First-principles data

MACE-MPA-0 (machine-learned potential) run on In3Ga2P2As3 in Cm finished: G_VRH = 27.78 GPa, Young's modulus E in the Hill approximation = 72.34 GPa, isotropic Poisson ratio (VRH) = 0.302, empirical Vickers hardness estimate = 4.195 GPa, longitudinal sound velocity vl (polycrystalline) = 4.455 km/s, aggregate shear-wave velocity VS = 2.373 km/s
r2SCAN run on RuCo2NiRh2Al6 in Pmm2 finished: lattice constant a = 2.939 Å, unit-cell parameter b = 5.831 Å, unit cell dimension c = 8.677 Å, density ρ = 7.207 g/cm3, mean nearest-neighbour distance = 2.499 Å
GW (G0W0 from PBEsol) run on Pd3In in Pm-3m finished: computed band gap = 0.00 eV
PBEsol run on Fe2Pd5 in C2/c, -2.4% uniaxial strain along [010] finished: net magnetic moment μ = 1.13 μB per atom
r²SCANh run on InWN3 in Pmc21, +3% biaxial strain in the (001) plane finished: computed band gap = 1.98 eV
PBEsol run on LaTaO4 in Cmc21, +1.5% shear strain between [001] and [100] (remark: doubtful) finished: mh* (harmonic average over directions) = 2.330 m0
PBEsol run on Sn2Ge3Se2Te3 in C2/m finished: computed band gap = 0.00 eV
mBEEF run on LaGaO3 (lanthanum gallium oxide) in Pm-3m finished: heat of formation = -2.90 eV per atom
evGW@r²SCAN run on K3AsS4 (potassium tetrathioarsenate) in I-42m finished: computed Eg^dir = 5.512 eV
r2SCAN run on Ge7Si4C3 in R3m, +2.4% biaxial strain in the (0001) plane finished: cell volume per atom = 17.9 Å^3/atom
r2SCAN run on Nb6NiCu in Pm-3 finished: incompressibility = 184 GPa
r2SCAN run on KLaIn2Cl6 in R3 finished: ΘD (elastic) = 99.73 K
EAM (force field) run on Ti5WCo4 in P4/mmm (remark: without LO-TO splitting) finished: maximum zone-center phonon frequency (no LO-TO splitting) = 267 cm-1
r2SCAN run on K3In2Br5 in I4/mmm, -1.2% biaxial strain in the (100) plane finished: me* = 0.36 m0
r2SCAN run on Mg2ZnGe2O7 in P-421m finished: cell volume per atom = 12.5 Å^3/atom
HSE06 run on Pd3Se4 in C2/m, -1.5% uniaxial strain along [100] finished: cell volume per atom = 19.3 Å^3/atom
PBEsol run on LuSiO in R-3m finished: cell volume per atom = 15.9 Å^3/atom
BLYP run on MgAlGaHfO6 in R3 (remark: doubtful: it includes the strain energy of another functional's geometry) finished: heat of formation = -2.94 eV per atom
PET-OMat-S (machine-learned potential) run on CrPt2Al in P4/mmm finished: ΘD (elastic) = 329.0 K
LDA run on TiTa2SnS8 in P2/m finished: computed band gap = 0.00 eV
r2SCAN run on CoTi3Cu4 in P4mm, +3.6% shear strain between [110] and [001] finished: mean nearest-neighbour distance = 2.542 Å, minimum distance from Ti to its nearest neighbors = 2.575 Å, longest Ti–neighbour distance in the first coordination sphere = 2.914 Å
PBEsol run on Bi2O2Se in I4/mmm, -1.6% uniaxial strain along [100] finished: mh* (harmonic average over directions) = 0.454 m0, strain energy = 1.879 meV per atom, uniaxial stress σ (positive in tension) = -1.962 GPa [observed: unstrained Bi2O2Se (I4/mmm): hole mass = 2.41 m_e (single crystal, longitudinal, ARPES)]
BLYP run on CaYB2S6 in R-3 finished: heat of formation = -1.27 eV per atom
HSE06 run on PbSb3 in R-3m finished: computed band gap = 0.00 eV